| formula | space group | system | theory | mean atomic volume [A^3/atom] | measured |
|---|---|---|---|---|---|
| RhCu2Al3 | P-3m1, no. 164 | - | PET-MAD-S 1.6 (machine-learned potential) | 13.0 | - |
| tetragonal AgInS2 | - | (001)-plane biaxial strain: -3% | GAM | 25.8 | unstrained AgInS2 (I-42d): volume = 24.16 Å³/atom (diffraction) |
| NiAs-type TiAs | - | - | DFT (r2SCAN) | 17.6 | - |
| Ag2InAlS2Se2 | C2, no. 5 | - | DFT (PBEsol) | 23.8 | - |
| In2Ga2AlP5 | Imm2, no. 44 | - | r²SCAN+D3(BJ)-ATM | 22.1 | - |
| Ta2Ni3Ir | R-3m, no. 166 | - | SevenNet-l3i5 (machine-learned potential) | 13.8 | - |
| Cs2SCl4Br2 | I4/mmm, no. 139 | - | WC | 30.0 | - |
| Pd3CuIn2 | P4/mmm, no. 123 | - | r²SCAN-L | 16.4 | - |
| full-Heusler TaFe2Al | Fm-3m, no. 225 | - | PET-OMat-S (machine-learned potential) | 12.9 | - |
| BAl3Sb4 | R3m | at 1 GPa | DFT (LDA) | 25.6 | - |
| Ga2AlN2As | P3m1, no. 156 | - | hybrid DFT (HSE06) | 14.4 | - |
| IrSiSe | P2_1/c, no. 14 | - | PET-MAD-S 1.6 (machine-learned potential) | 17.4 | - |